DFT results

Formula & Space group & Case & Theory & V/N [A^3/atom] & experiment \\
\hline
indium gallium aluminum antimonide InGa$_{3}$Al$_{2}$Sb$_{6}$ & Cm & [010] axis strained uniaxially by -2.4% & PET-MAD-S 1.6 (machine-learned potential) & 30 & - \\
titanium yttrium aluminum oxide TiYAl$_{2}$O$_{6}$ & P4/mmm & under 20 GPa & PBEsol & 9 & - \\
Pb$_{7}$S$_{4}$Se$_{3}$ & R$\bar{3}$m & 14% unlike-species pairs, R$\bar{3}$m ordering & PET-OMat-S (machine-learned potential) & 28 & - \\
MgZn2O3 & Cmc21 & -2% biaxial strain in the (010) plane & PET-OMAD-S+D3(BJ) (machine-learned potential) & 11 & - \\
intermetallic Ba$_{3}$Ag$_{2}$ & R$\bar{3}$ & - & MACE-MPA-0 (machine-learned potential) & 42 & - \\
Mg$_{2}$TiGeO$_{6}$ & R3 & - & PBE & 10 & - \\
cobalt gallium phosphide Co$_{4}$Ga$_{13}$P$_{4}$ & F$\bar{4}$3m & - & PBE & 16 & - \\
SrCaTi2O6 & Imm2 & - & LDA & 11 & - \\
C14 ZrFe$_{2}$ & - & under 4.5 GPa & PBE & 14 & ZrFe2 (Fd-3m) at ambient pressure: volume = 14.83 Å³/atom (diffraction) \\
barium iron vanadium oxide Ba$_{2}$FeVO$_{6}$ & Pmm2 & - & PET-OMat-S (machine-learned potential) & 13 & - \\
strontium zirconium tin oxide Sr$_{2}$ZrSnO$_{6}$ & I4/m & under 6 GPa & PBE & 13 & - \\
magnesium zirconium tin oxide Mg$_{4}$ZrSnO$_{8}$ & P2/m & +3% biaxial strain parallel to (001) & MACE-MPA-0+D3(BJ) (machine-learned potential) & 12 & - \\